Simulation summary

When an O atom (bonded to 1 In and 2 Ga at 1.83 to 2.13 Å) in non-crystalline In–Ga–Zn oxide with [In]:[Ga]:[Zn] = 2:1:1 (defect-free, melt-quenched sample 3) is calculated with r2SCAN with semicore states (remark: such values missed their lab check; a learned potential made the glass), the quadrupole coupling C_Q of ¹⁷O is 5.54 MHz. When the decomposition of chemisorbed or physisorbed AlF2I to surface-bound AlFI and F on Al/Ir-terminated IrAl(110) is calculated with harmonic transition-state theory on RPBE//rev-vdW-DF2, the log10 of the backward rate constant in s⁻¹ (300 °C, per site at unit coverages) is 10.7 and the log10 of the reaction probability per collision from the gas (300 °C) is 0.0. When the reaction O-H* + MoO2Cl2 → O-MoO2Cl* + HCl at a full inhibitor layer of pyrrole (bound by pyrrole + OH* → C4H4N* + H2O; 2.7 per nm²) on amorphous Al2O3 with 7.2 OH per nm² (1.11 nm² cell) is calculated with r2SCAN+rVV10 (remark: one patch of a glass that a learned potential made; the slab has a lower form), the reacting H-Cl distance at the transition state is 1.45 Å, the reacting Mo-O distance at the transition state is 1.85 Å, the reacting O-H distance at the transition state is 1.36 Å and the reacting Mo-Cl distance at the transition state is 2.76 Å. When an O atom (of a hydroxyl; neighbours Zn at 2.00 Å (which has 4 O), In at 2.17 Å (5 O); H at 0.970 Å; 0.97 Å from the defect) at interstitial H (charge +1; as a hydroxyl; nearest metals Zn at 2.4 Å, Ga at 2.5 Å, In at 2.8 Å, In at 2.9 Å and Zn at 2.9 Å) in amorphous-phase InGaZnO4 is calculated with LAK on r2SCAN geometries (remark: such values missed their lab check; a learned potential made the glass; includes a lasting rearrangement of the glass), the quadrupole coupling C_Q of ¹⁷O is -5.92 MHz and the field-gradient asymmetry η is 0.34. We ran DD-PBE0 on HSE06 geometries on the oxygen–oxygen complex (O_{i}–O_{i}) in 4H-SiC (4H polytype, charge -1, spin 1/2, about C1 symmetry, nucleus: Si with 4 C at 1.86 to 1.90 Å, 1.86 Å from the atom with the most spin) (remark: this charge is never the stable one) and found that its net spin on the atom (in its Voronoi cell) is 0.013 electrons. When the reaction N-AlMe2* + NH3 + NH3 → N-AlMe(NH2)* + CH4 + NH3 (co-reactant's ligand exchange; following N-H* + AlMe3 → N-AlMe2* + CH4; the grafted Al is bonded to one N and one NH2 of the surface) on AlN(10-10), with one NH2 on each top Al and one H on each top N (0.93 nm² cell) is calculated with HSE06-D3(BJ)//r2SCAN+rVV10 (remark: not checked against measurements), the co-adsorption energy of both molecules before reaction (negative if bound) is -0.80 eV, the reaction energy (from the separated reactants to the separated products) is -0.52 eV, the reaction energy (from the separated reactants to the separated products, at the best site found) is -1.10 eV, the reaction energy (from the separated reactants to the adsorbed products, before desorption) is -1.25 eV and the desorption energy of both gaseous products is 0.73 eV. When substitutional Cr on the Te site in freestanding 2H-MoTe2 monolayer is calculated with r2SCAN+rVV10 (remark: a lower bound, as the guest's own compounds aren't counted; not checked against measurements), the formation energy when neutral (Mo-rich, with Cr from bcc Cr) is 2.93 eV and the formation energy when neutral (Te-rich, with Cr from bcc Cr) is 3.26 eV. We ran B3LYP-D4/C-PCM on the second transition state in the aqueous cleavage of the Si-O bond of Si(OSiH3)2(OCH3)-OSiH3 (a cluster model of SiO2) by water (helped by H3PO4) (3 further explicit waters, etchant at 1 mol/L, associative path; at this point: H transfer) and found that its Si-O distance (bond to the leaving group) is 1.630 Å and its magnitude of the imaginary frequency is 405 cm-1. When interstitial As in HfZrO4 in Cmmm is calculated with HSE06 (remark: a lower state may be missing; the guest may have taken a host atom's site; an unsure finite-size correction; the host's gap may be too narrow; this method missed its lab check), the transition level above valence band (+5/+3) is 2.20 eV and the transition level below conduction band (+5/+3) is 3.11 eV. We ran ωB97M-V//PBE0-D3(BJ) on the gas-phase reaction Ga(OEt)3 → Ga(OH)(OEt)2 + C2H4 (remark: not checked against measurements) and found that its reaction enthalpy at 298 K is 52.7 kJ/mol, its Gibbs energy of reaction at 298 K and 1 bar is 2 kJ/mol, its Gibbs energy of reaction at 500 K and 1 bar is -35 kJ/mol and its Gibbs energy of reaction at 700 K and 1 bar is -73 kJ/mol. We ran RPBE + harmonic transition-state theory on rescaled r2SCAN geometries and vibrations on interstitial hydrogen (H_{i}) diffusion in RuSi in Pm-3m, no. 221 (tunneling neglected) (remark: not checked against measurements; rough, as the barrier is comparable to kT; most of the impurity would be trapped at vacancies, so a measured diffusivity would be lower) and found that its log10 of the diffusivity in m²/s (100 °C) is -8.4, its log10 of the diffusivity in m²/s (400 °C) is -7.6, its log10 of the diffusivity in m²/s (800 °C) is -7.3, its activation energy of diffusion (Arrhenius slope at 400 °C) is 0.12 eV and its log10 of the diffusion prefactor D0 in m²/s (400 °C) is -6.8. We ran r2SCAN+rVV10 on the band of the bend of NH bonded to C and two Cu (the 2nd highest in wavenumber of 4 such; one mode per cell) at the reacting site after the step aniline → NHPh* + H* (aniline dissociates at a bond to H) on bare Cu(111) (0.9 nm² cell) (remark: the product may have lower forms) and found that its share of the named motion in the band is 45 %. We ran transition-state theory on optB88-vdW//r2SCAN+rVV10 on bis(ethylcyclopentadienyl)ruthenium adsorbed on a full inhibitor layer of hexafluoroacetylacetone (enol) (bound by Hhfac → C5HO2F6* + ½ H2; 2.8 per nm²), less one molecule per cell, on clean TiN (100) facet (1.78 nm² periodic slab model) (remark: not checked against measurements; its electronic state is in doubt; with estimated vibrations) and found that its Arrhenius activation energy of molecular desorption (250 °C) is 0.73 eV, its log10 of the rate constant of molecular desorption in s⁻¹ (150 °C) is 9.5, its log10 of the rate constant of molecular desorption in s⁻¹ (250 °C) is 11.2 and its log10 of the rate constant of molecular desorption in s⁻¹ (350 °C) is 12.3. When a free-standing 1.12 nm thick (110) film of Mo in Im-3m (5 atomic layers, with 7.1 N atoms/nm² adsorbed in an ordered layer on the top face) is calculated with PBEsol on rescaled r2SCAN geometries (remark: not checked against measurements), the adsorption energy per N atom (against ½ N2, negative if bound, without zero-point energy) is -1.72 eV. We ran harmonic transition-state theory on optB88-vdW//rev-vdW-DF2 on the reaction Ru(Me-amd)* → Ru(CH3NC(CH2)NCH3)* + H* on Ru(10-11) (Me-amd: N,N'-dimethylacetamidinate) (remark: the same calculation in rev-vdW-DF2 missed its lab check on barriers) and found that its log10 of the forward rate constant in s⁻¹ (200 °C) is 9.7, its log10 of the forward rate constant in s⁻¹ (300 °C) is 10.3, its log10 of the forward rate constant in s⁻¹ (400 °C) is 10.7 and its log10 of the backward rate constant in s⁻¹ (300 °C, per site at unit coverages) is 6.6. We ran HSE06 on arsenic in an interstitial position in ordered Ge0.25Si0.75 in P-4m2, no. 115 (chemically ordered alloy) (remark: a lower state may be missing; this method missed its lab check) and found that its highest stable charge is 1 e and its lowest stable charge is -1 e. We ran r2SCAN on an O vacancy near the interface of SiO2 on Si3N4 (4.1 Å into the amorphous SiO2 from interface 2, at a site bonded to 2 Si) (remark: one site in one model; a metastable level in HSE06; the same calculation in HSE06 missed its lab check) and found that its transition level above valence band of amorphous Si3N4 (+1/0) is 1.39 eV. When Te on O's site in monoclinic ZrO2 in P21/c (on the O site with 3 Zr neighbours at a mean 2.09 Å, net spin 1 μB at charge +1 and 0 μB at charge 0) is calculated with r2SCAN (remark: it has rearranged away from the named sites; one charge is never the lowest (negative U)), the mass-weighted displacement ΔQ between the charge states (+1/0) is 3.22 amu^½ Å and the largest displacement of an atom between the charge states (+1/0) is 0.19 Å. We ran harmonic transition-state theory on RPBE//rev-vdW-DF2 on the reaction cyclo[CH2CH2CH2CH2CH2CH2]* → cyclo[CH2CH2CH2CH2CH2CH]* + H* on Mo/N-terminated β-Mo2N(001) and found that its log10 of the backward rate constant in s⁻¹ (300 °C, per site at unit coverages) is 6.4 and its log10 of the reaction probability per collision from the gas (300 °C) is -15.1. We ran r2SCAN + a Boltzmann size-effect model on hexagonal ReB2 ((0001) single crystal, in-plane transport perpendicular to [11-20], fully diffuse surface scattering (p = 0)) (remark: not checked against measurements; its bulk resistivity comes from a calculation that missed its lab check) and found that its square-wire resistivity at 295 K (5 nm wide) is 37.6 μΩ cm, its square-wire resistivity at 295 K (10 nm wide) is 26.0 μΩ cm and its square-wire resistivity at 295 K (20 nm wide) is 19.5 μΩ cm. When an In atom (bonded to 6 O; 2.82 Å from the defect) at interstitial H (charge -1; as a hydroxyl; nearest metals In at 2.6 Å, In at 2.7 Å, Ga at 2.8 Å, In at 2.8 Å and In at 3.0 Å) in amorphous In-Ga mixed oxide with a molar In-to-Ga ratio of 1:1 is calculated with LAK on r2SCAN geometries (remark: such values missed their lab check, which had only other elements; a learned potential made the glass; the structure isn't a minimum in HSE06; metals trap two of the electrons, and in HSE06 such forms are almost never as stable as charge +1; includes a lasting rearrangement of the glass), the quadrupole coupling C_Q of ¹¹⁵In is -155 MHz. We ran r2SCAN+rVV10 on adsorption system of SOCl2 on hydroxylated TiO2(001) (anatase), 4.7 terminal OH nm^-2 (undissociated, 0.78 molecules/nm²) (remark: not checked against measurements; the real surface's reconstruction is left out) and found that its adsorption energy (negative if bound) is -0.57 eV. When C on O's site in monoclinic HfO2 in P21/c (on the O site with 3 Hf neighbours at a mean 2.08 Å, net spin 1 μB at charge +3 and 0 μB at charge +2) is calculated with r2SCAN (remark: it has rearranged away from the named sites; one charge is never the lowest (negative U); the spin is unsure; such values missed their lab check), the emission width at 0 K (electron capture at charge +3) is 0.51 eV. When Y-substituted wurtzite Al0.75Sc0.25N (8.33% cation-site substitution) (Al32Sc12Y4N48 SQS (one configuration), (0001) film strained biaxially by +2%, homogeneous +P to -P or reverse switching through the layered hexagonal structure) is calculated with HSE06 on r2SCAN+rVV10 geometries, the calculated band gap (at the transition state) is 2.59 eV. We ran HSE06 on polar Pca2₁ HfO2 with cation-site fractions of 12.5% Gd and 12.5% Ta (fully relaxed (zero stress), one Hf24Gd4Ta4O64 SQS realization, single ferroelectric domain, Voigt axes 1 ∥ long lattice vector and 3 ∥ P counted from fluorite) (remark: not checked against measurements) and found that its elastic constant C11 is 303 GPa, its elastic constant C22 is 390 GPa, its elastic constant C33 is 377 GPa, its elastic constant C23 is 124 GPa, its elastic constant C13 is 85 GPa and its elastic constant C12 is 118 GPa. When an O atom (bonded to 2 Si at 1.59 to 1.60 Å with an angle of 144°; 3.7 Å into the amorphous SiO2 from the interface) in a stack of SiO2 on Si(110) (model 2) is calculated with r2SCAN ΔSCF on HSE06 geometries (remark: atoms' shifts narrowly missed their lab check; one small model of the interface), the core-level O 1s binding-energy shift (relative to the mean line inside the amorphous SiO2) is -0.18 eV. When gaseous MoOBr2⁺ (doublet, cation of: dibromooxomolybdenum) is calculated with ωB97X-D3(BJ), the Mo-O distance is 1.618 Å, the Mo-Br distance (center to ligand) is 2.305 Å, the Br-Mo-Br angle is 113 degrees and the Br-Mo-O angle is 111 degrees. When Heusler Ni2ZrIn is calculated with PBEsol, the lattice constant a is 6.231 Å. In the lab, it shows a = 6.288 Å. We ran r2SCAN on amorphous indium gallium oxide (2:1 In:Ga) with one O replaced by F (O site originally coordinated by Ga (1.81 Å) and two In (2.14, 2.28 Å), E_F at the CBM, referenced to ½F2 and ½O2) (remark: a learned potential made the glass; not checked against measurements; one site in one model; in a larger cell the conduction band may take its electrons) and found that its formation energy (charge -1) is 1.95 eV. When bond cleavage in Ta(NH)Cl* yielding TaNCl* + H* on ε-TaN(10-11) terminated by N atoms is calculated with r2SCAN+rVV10//rev-vdW-DF2 (remark: the same calculation in rev-vdW-DF2 missed its lab check), the activation barrier from the adsorbed reactant is 0.84 eV. We ran r2SCAN+rVV10//rev-vdW-DF2 on the reaction cyclo[C(CH2CH3)CH2CH2CHCH]* → EtCpH* + H* on Rh(111) (EtCpH: 1-ethylcyclopentadiene) (remark: not checked against measurements; the slab's lower magnetic state isn't used) and found that its reaction energy (each species adsorbed separately) is -0.45 eV. When w-AlN:(Hf,C) with Hf substituting 8.33% of cations and C substituting 8.33% of anions (stress-free, Al44Hf4C4N44 SQS supercell, one configuration, monodomain) is calculated with HSE06 (remark: not checked against measurements), the elastic constant C11 is 377 GPa, the elastic constant C12 is 153 GPa, the elastic constant C13 is 111 GPa, the elastic constant C33 is 339 GPa and the elastic constant C44 is 124 GPa.